Task: estimate the DFT (PBEsol) result for tetragonal TiNb3 intermetallic in P4/mmm.
Answer: orientationally averaged ρλ figure of merit 4.589 10⁻¹⁶ Ω m², resistivity–mean free path product in the basal plane 4.292 10⁻¹⁶ Ω m², (ρλ)_c 5.328 10⁻¹⁶ Ω m² and ν (Hill average) 0.453

Q: What does DFT (PBEsol) give for wurtzite BP in P63mc (+1% uniaxial strain along [0001])?
A: The bulk modulus is 164 GPa.
Measurements on unstrained BP (cubic zinc-blende, F-43m) find a bulk modulus of 179 GPa (single crystal, 300 K, single-crystal synchrotron XRD in diamond anvil cell).